DFT results

Q: What does DFT (r2SCAN) give for Se2S (C2)?
A: The volume per atom is 29 Å^3/atom.

Q: What does DFT (r2SCAN) give for Rb3AsSe4 (Pnma)?
A: The volume per atom is 35 Å^3/atom.

Task: estimate the r²SCANh result for InNa5Te3 (P2_1/c).
Answer: volume per atom 32 Å^3/atom

Task: estimate the hybrid DFT (HSE06) result for Re2La2Ca2O9 (P321).
Answer: volume per atom 14 Å^3/atom

Q: What does hybrid DFT (HSE06) give for LiNbO3-type TiMgO3 (R3c)?
A: The volume per atom is 10 Å^3/atom.
As measured, TiMgO3 (R-3) has a volume of 10.25 Å³/atom (diffraction).

Task: estimate the DFT (r2SCAN) result for AlSr3LiSb2Se2 (P2/m).
Answer: volume per atom 29 Å^3/atom

Q: What does DFT (r2SCAN) give for ZnGa2GeAs4 (I-4)?
A: The volume per atom is 23 Å^3/atom.

Task: estimate the r²SCAN+rVV10 result for LiCaYMgS4 (P2/m).
Answer: volume per atom 20 Å^3/atom